DFT results

r²SCAN+U predicts that NaNi2AtO6 in R3 has a volume of 11.7 Å³/atom.
r2SCAN gives CaAg5Al7 in Imm2 a volume of 17.7 Å³/atom.
r2SCAN predicts that Pt5Pd2Rh in No. 69 has a volume of 15.1 Å³/atom.
r2SCAN predicts that Ga3CoLa in No. 107 has a volume of 19.0 Å³/atom.
r²SCAN+rVV10 gives AcPbO2I in No. 11 a volume of 26.9 Å³/atom.
r2SCAN gives Ni6CoCr in No. 38 a volume of 10.8 Å³/atom.
r2SCAN gives AuPdBa2 in No. 123 a volume of 30.2 Å³/atom.
r²SCAN+rVV10 predicts that Ba12Pt5Ag in C2/m has a volume of 45.4 Å³/atom.
r2SCAN gives ZnCuRb2F6 in No. 123 a volume of 13.7 Å³/atom.
r2SCAN predicts that LaPd2Al4 in Pnma has a volume of 18.8 Å³/atom.
r²SCAN+U+rVV10 predicts that Fe2OsBr8 in C2/m has a volume of 29.2 Å³/atom.
r2SCAN predicts that Pt6Sr2BP in No. 166 has a volume of 17.9 Å³/atom.
r2SCAN predicts that tetragonal ScKRb2F6 has a volume of 18.1 Å³/atom. Experimentally, it has a volume of 18.27 Å³/atom (240 K, diffraction).
r²SCAN+rVV10 predicts that C9H12N2O4 in No. 4 has a volume of 8.6 Å³/atom.
r2SCAN predicts that Pd7ZnP2Te2 in I4/mmm has a volume of 18.1 Å³/atom.
r²SCAN+rVV10 predicts that Ba5Ga4Se10 in Fmm2 has a volume of 28.3 Å³/atom.